Q: What does revTPSS give for wurtzite SiGe (P63mc)?
A: The volume is 21.5 Å³/atom.

Q: What does GGA-PBE give for Pb₂RuSnO₆ (P4/mmm)?
A: The volume is 13.4 Å³/atom.

Task: estimate the CHGNet 0.3.0 (machine-learned potential) result for Li₃Fe₃TeO₈ (R-3m) (uniaxial [0001] strain of +0.8%).
Answer: volume 11.0 Å³/atom

When KCoF3 (Pm-3m) at ambient pressure is measured, the volume is 13.49 Å³/atom (diffraction).
Q: What does r²SCAN give for KCoF₃ (P4/mmm) (at 6 gigapascals)?
A: The volume is 12.4 Å³/atom.